Computed values

We ran PET-OMAD-S (machine-learned potential) on TaN (P-6m2) (on the lattice of WN) and found that its elastic stiffness constant C44 is 224.1 GPa.

When LuB4 (P4/mbm) (on the lattice of YB4) is calculated with DFT-LDA, the density of electronic states g(E) within roughly 0.4 eV on either side of the Fermi level is 0.106 states/eV per atom.

When HfSiC2 (P63mc) (+3% uniaxial strain along [11-20]) is calculated with DFT (PBEsol), the computed minimum direct energy gap is 1.233 eV.

We ran DFT (PBEsol) on Sc3Al2N5 (R-3m) (-1.2% biaxial strain in the (0001) plane) and found that its length of lattice vector a is 3.022 Å, its c-axis lattice parameter is 37.28 Å, its volumetric mass density is 4.375 g/cc, its average nearest-neighbor distance ⟨dNN⟩ is 2.122 Å, its distance from scandium to the closest atom in its first coordination shell is 2.184 Å and its first-shell Sc bond distance (max.) is 2.187 Å.

We ran DFT-LDA on K2SnGeO4 (C2) and found that its E_f is -1.91 eV atom⁻¹.

We ran DFT (PBEsol) on Ga2O3 (R-3) (on the lattice of Al2O3) and found that its average nearest-neighbor distance ⟨dNN⟩ is 1.845 Å and its Ga-site bond length averaged over the 6 nearest neighbours is 1.946 Å.

When InGaO3 (R-3) is calculated with SevenNet-l3i5+D3(BJ) (machine-learned potential) (remark: without LO-TO splitting), the highest Γ-point phonon frequency is 630 cm⁻¹.

When bcc La (at 1 GPa) is calculated with DFT (PBEsol), the density of electronic states g(E) within roughly 0.2 eV on either side of the Fermi level is 2.751 states/eV per atom and the mean carrier speed at the Fermi energy is 3.195 10⁵ m/s.

We ran PBE0 on Mo2SSe2Te (P3m1) (P3m1 order with 8% unlike pairs) and found that its computed VBM–CBM gap is 1.68 eV.

When WSiC2 (P3m1) (+4.5% shear strain between [11-20] and [1-100]) is calculated with SevenNet-l3i5 (machine-learned potential), the E(ε) − E(0) is 5.182 meV atom⁻¹ and the σ_shear is 3.188 GPa.

When NbP (P63/mmc) (started as wurtzite) is calculated with r2SCAN meta-GGA (remark: doubtful: it includes the strain energy of another functional's geometry), the total energy with respect to the I41md structure is 426.6 meV atom⁻¹.

We ran vdW-DF-cx on W3MoS3Se5 (P3m1) and found that its computed VBM–CBM gap is 0.58 eV.

We ran DFT-LDA on Hf2ZrC2N (P3m1) and found that its computed VBM–CBM gap is 0.00 eV.

We ran SCAN on NaNbN2 (R-3m) (+3% biaxial strain in the (0001) plane) and found that its effective mass of electrons is 0.70 m_e.

We ran optB88-vdW on brookite TiO2 (Pbca) (+0.8% biaxial strain in the (010) plane) and found that its computed minimum direct energy gap is 2.347 eV. In the lab, unstrained TiO2 (brookite, Pbca) shows a band gap of 3.13 eV.

When rock-salt CrN (Fm-3m) is calculated with DFT (PBE) (remark: not the ground state), the density of electronic states g(E) within roughly 0.2 eV on either side of the Fermi level is 1.159 states/eV per atom, the mean carrier speed at the Fermi energy is 2.148 10⁵ m/s, the spin polarisation of the electronic states near the Fermi level is 71.49 % and the maximum site-projected spin moment is 2.415 μ_B. Experimentally, it has an ordered moment of 2.4 μB (for Cr, in the orthorhombic phase below the Néel point, by neutron diffraction).